Simulation summary

Task: estimate the PBEsol result for monoclinic ordered Sc<sub>0.6</sub>Al<sub>0.4</sub>N in C2/m.
Answer: formation energy -1.72 eV per atom

Q: What does SevenNet-0+D3(BJ) (machine-learned potential) give for orthorhombic CaPbHf<sub>2</sub>O<sub>6</sub> in Pmm2?
A: The formation energy is -3.04 eV per atom.

Task: estimate the PBE result for HfTiO4 in I41md (remark: doubtful: it includes the strain energy of another functional's geometry).
Answer: formation energy -3.28 eV per atom
Measurements on HfTiO4 (orthorhombic alpha-PbO2 type, disordered, Pbcn) find a formation enthalpy of -2034 kJ/mol (powder, 298 K, oxide-melt solution calorimetry with tabulated oxide enthalpies).

Q: What does rev-vdW-DF2 give for an atomically thin sheet of monoclinic W<sub>2</sub>MoReS<sub>8</sub> in Pm (layer number N = 1)?
A: The formation energy is -0.82 eV per atom.

Task: estimate the rVV10 result for BiSb5Se3Te6 in Cm.
Answer: formation energy -0.20 eV per atom

Task: estimate the PBE result for monoclinic TaNbW<sub>2</sub>S<sub>7</sub>O in Cm.
Answer: formation energy -0.86 eV per atom

Task: estimate the r²SCAN+rVV10 result for orthorhombic YNiO<sub>3</sub> in Pnma (remark: doubtful: it includes the strain energy of another functional's geometry).
Answer: formation energy -2.59 eV per atom

Task: estimate the MACE-MPA-0 (machine-learned potential) result for monoclinic ordered Sn<sub>0.5</sub>Si<sub>0.5</sub>Se<sub>2</sub> in P2<sub>1</sub>/c.
Answer: formation energy -0.13 eV per atom